When Sn_P in BaAu2P4 (space group Fddd) (on 1 of 16 sublattice sites) is calculated with r²SCAN, the lattice constant a is 6.417 Å, the lattice constant b is 9.229 Å, the lattice constant c is 22.58 Å, the mean distance from the doped site to its 3 nearest neighbours is 2.604 Å and the change in volume per atom is 2.450 %.

When Sr_Y in YSc4AlN6 (space group P2/m) (on 1 of 4 sublattice sites) is calculated with r²SCAN, the lattice constant a is 5.599 Å, the lattice constant b is 3.180 Å, the lattice constant c is 7.877 Å, the mean distance from the doped site to its 6 nearest neighbours is 2.439 Å and the change in volume per atom is 1.591 %.

When Pd2NiTe2 (space group Ibam) is calculated with r²SCAN, the lattice constant a is 6.359 Å, the lattice constant b is 11.44 Å, the lattice constant c is 5.131 Å, the density is 9.370 g/cm³, the mean distance to the nearest neighbour is 2.573 Å and the shortest distance between two atoms is 2.520 Å. When Pd2NiTe2 (Ibam) is measured, a = 6.311, b = 11.247, c = 5.167 Å (powder X-ray diffraction, on the paper's own axes).

When TaCo (space group P21/m) is calculated with r²SCAN, the lattice constant a is 3.014 Å, the lattice constant b is 3.938 Å, the lattice constant c is 4.976 Å, the density is 14.15 g/cm³, the mean distance to the nearest neighbour is 2.529 Å and the mean distance from Ta to its 7 nearest neighbours is 2.569 Å.

We ran r²SCAN on Li_Cu (9-fold site) in Zr3Cu4Ge2 (space group P31m) (on 1 of 12 sublattice sites) and found that its lattice constant a is 6.405 Å, its lattice constant c is 4.013 Å, its mean distance from the doped site to its 9 nearest neighbours is 2.566 Å and its change in volume per atom is 0.080 %.

We ran r²SCAN on Cd_Sc in MgScNO (space group P4/mmm) (on 1 of 8 sublattice sites) and found that its lattice constant a is 3.115 Å, its lattice constant c is 4.421 Å, its mean distance from the doped site to its 6 nearest neighbours is 2.290 Å and its change in volume per atom is 1.119 %.

We ran r²SCAN on Cd_Pb in plumbic oxide (space group Pnma) (25% Cd-doped) and found that its lattice constant a is 8.076 Å, its lattice constant b is 3.522 Å, its lattice constant c is 5.512 Å, its mean distance from the doped site to its 7 nearest neighbours is 2.292 Å and its change in volume per atom is -2.042 %.

When I substituting for Br (site 1 of 2) in Sc4BBr3Cl2 (space group P-1) (1 in 9) is calculated with r²SCAN, the lattice constant a is 3.667 Å, the lattice constant b is 7.760 Å, the lattice constant c is 8.563 Å, the mean distance from the doped site to its 4 nearest neighbours is 2.995 Å and the change in volume per atom is 2.413 %.

We ran r²SCAN on MgZnSnO4 (space group Cm) and found that its lattice constant a is 10.53 Å, its lattice constant b is 6.046 Å and its lattice constant c is 6.149 Å.

When Ga_Si in dimagnesium silicide (space group Pnma) (on 1 of 16 sublattice sites) is calculated with r²SCAN, the lattice constant a is 7.003 Å, the lattice constant b is 4.187 Å, the lattice constant c is 8.017 Å, the mean distance from the doped site to its 9 nearest neighbours is 2.834 Å and the change in volume per atom is 0.230 %.

When IrBiSb (space group P-1) is calculated with HSE, the lattice constant a is 6.680 Å, the lattice constant b is 6.758 Å and the lattice constant c is 6.834 Å.

When CoPt3Cu4 (space group P-1) is calculated with r²SCAN, the lattice constant a is 2.703 Å, the lattice constant b is 4.597 Å, the lattice constant c is 8.630 Å, the density is 14.13 g/cm³, the mean distance to the nearest neighbour is 2.602 Å and the mean distance from Co to its 12 nearest neighbours is 2.632 Å.